DFT results

Within SCAN, KSbS2 (space group C2/c) is found to have a computed smallest direct gap of 1.831 eV. In experiments on it, the band gap is 1.67 eV (polycrystal, 300 K, database entry flagged as not calculated).